At the PBE level, HfZrN2 (space group No. 187) shows an electronic DOS in a window of about ±0.2 eV centered on the Fermi energy of 0.270 states/eV per atom and a mean Fermi speed of 4.615 10⁵ m/s.
According to PET-OMAD-S+D3(BJ) (machine-learned potential), WMoSe4 (space group No. 51) has an atomic volume of 18.7 Å³/atom.
According to PET-OMat-S (machine-learned potential), Al2TeS (space group No. 166) has a ΔHf of -0.30 eV atom⁻¹.
At the PBE level, hexagonal molybdenum monophosphide (remark: without LO-TO splitting) shows a highest optical phonon frequency at Γ of 398 cm-1. Experimentally, MoP (P-6m2) has a highest zone-centre phonon of 409 cm⁻¹ (single crystal, Raman at room temperature).
According to MACE-MPA-0 (machine-learned potential), VW3MoC4N (space group No. 8) (+2.25% axial strain in the [100] direction) has a strain energy of 7.991 meV atom⁻¹ and a uniaxial stress (tension positive) of 11.27 GPa.
According to LDA, YScIn2N4 (space group No. 1) has a me* of 0.15 mₑ.
At the vdW-DF2 level, L11 NiCu shows a net magnetization of 0.10 μB/atom.
At the PBEsol level, Pt2VSi (space group No. 11) shows a ΔHf of -0.49 eV atom⁻¹.
According to RPBE, TiNbO4 (space group No. 119) has a net magnetization of 0.10 μB/atom.
At the TPSS level, Ba2FeNbO6 (space group P4/mmm) (P4/mmm order with 67% unlike pairs) shows an electronic DOS in a window of about ±0.4 eV centered on the Fermi energy of 0.179 states/eV per atom, a spin polarisation near the Fermi level of -42.98 % and a max. atomic spin moment ms of 3.658 Bohr magnetons.
According to optB88-vdW, InGa3SeS3 (space group P3m1) (-1% uniaxial strain along [0001]) has a strain energy of 0.295 meV atom⁻¹ and a uniaxial stress (tension positive) of -0.395 GPa.
At the SCAN level, Ag3Ga3Sn2 (space group No. 25) (under 2 GPa pressure) shows an electronic DOS in a window of about ±0.2 eV centered on the Fermi energy of 0.362 states/eV per atom.
At the WC level, PbSnP2 (space group P-6m2) (remark: doubtful: it includes the strain energy of another functional's geometry) shows a ΔHf of 0.16 eV atom⁻¹.
At the PBEsol level, In2Au2O3S3 (space group No. 5) ((100) in-plane biaxial strain of +2%) shows a unit-cell edge length a of 13.10 Å, a lattice constant b of 4.120 Å, a c of 8.519 Å, a calculated density of 7.141 g/cm³, an average nearest-neighbour interatomic distance of 2.092 Å and a shortest O–X distance (X in the first shell) of 2.081 Å.
According to PBE, niobium monophosphide (space group No. 187) has an atomic volume of 16.0 Å³/atom.
At the TPSS level, TaSbO5 (space group No. 38) shows a harmonic average of the effective mass of holes over crystal directions of 1.998 mₑ.